First-principles data

Q: What does HSE06 hybrid DFT give for Cs4ZnSb2 [R-3m, No. 166]?
A: The theoretical band gap is 1.4 eV.

Task: estimate the HSE06 hybrid DFT result for KLaHf2O6 [P4/mmm, No. 123].
Answer: theoretical band gap 5.0 eV

Q: What does HISS give for B2 RhIn (-0.8% biaxial strain in the (110) plane) (remark: without LO-TO splitting)?
A: The highest zone-center phonon is 193 cm-1.

Q: What does DFT (PBEsol) give for AlTaO4 [C2/m, No. 12] (remark: without LO-TO splitting)?
A: The highest zone-center phonon is 938 cm-1.

Task: estimate the HSE06+BSE result for ordered Mg0.5Zn0.5O [I-42d, No. 122].
Answer: refractive index at 589 nm with excitons 1.930

Q: What does MACE-MPA-0+D3(BJ) (machine-learned potential) give for Al4S4BrClI2 [P1, No. 1]?
A: The lowest optical phonon at the zone centre (negative if imaginary) is 26.65 cm⁻¹.

Q: What does PET-OMat-S (machine-learned potential) give for ordered MgSe0.5S0.5 [P4/nmm, No. 129] (2 + 2 superlattice)?
A: The mean lattice thermal conductivity at 300 K is 6.020 W/(m K), the lattice thermal conductivity across the c axis at 300 K is 6.348 W/(m K), the lattice thermal conductivity along the c axis at 300 K is 5.364 W/(m K) and the mean lattice thermal conductivity at 300 K with a single isotope of each element is 6.141 W/(m K).

Q: What does r2SCAN meta-GGA give for HfCuGa5 [P4/mmm, No. 123]?
A: The theoretical band gap is 0.0 eV.

Q: What does HSE06 hybrid DFT give for CuAuCdGeTe4 [I-4, No. 82]?
A: The formation energy is -0.3 eV/atom.

Q: What does DFT-LDA give for CaBeSbH [P3m1, No. 156]?
A: The hole mass (harmonic mean over directions) is 0.798 m_e.

Q: What does HSE06 hybrid DFT give for NaLi3B2F10 [C2/m, No. 12]?
A: The lattice constant a is 12.90 Å, the lattice constant b is 5.351 Å, the density is 2.396 g/cm³, the mean distance to the nearest neighbour is 1.613 Å, the β of the conventional cell is 113.3 ° and the shortest distance from F to its first shell of neighbours is 1.391 Å.

Task: estimate the HISS result for β-Ag2CdI4 [I-42m, No. 121] (remark: without LO-TO splitting).
Answer: highest zone-center phonon 144 cm-1

Q: What does HSE12s give for Ta2NbSi3C6 [P3m1, No. 156]?
A: The theoretical band gap is 0.0 eV.

Task: estimate the DFT (PBEsol) result for In2AlP2As [I-4m2, No. 119] (at 2 GPa).
Answer: lowest optical phonon at the zone centre (negative if imaginary) 49.76 cm⁻¹, mean lattice thermal conductivity at 300 K 17.50 W/(m K), lattice thermal conductivity across the c axis at 300 K 20.16 W/(m K) and mean lattice thermal conductivity at 300 K with a single isotope of each element 17.52 W/(m K)

Task: estimate the r2SCAN+D3(BJ) result for WSSe [P-3m1, No. 164].
Answer: theoretical smallest direct gap 1.766 eV
In experiments on WSSe (alloy, P63/mmc), the optical gap is 1.77 eV (1 layer, micro-photoluminescence peak).

Task: estimate the DFT (PBEsol) result for HfSe2 [Fddd, No. 70].
Answer: volume 25 Å³/atom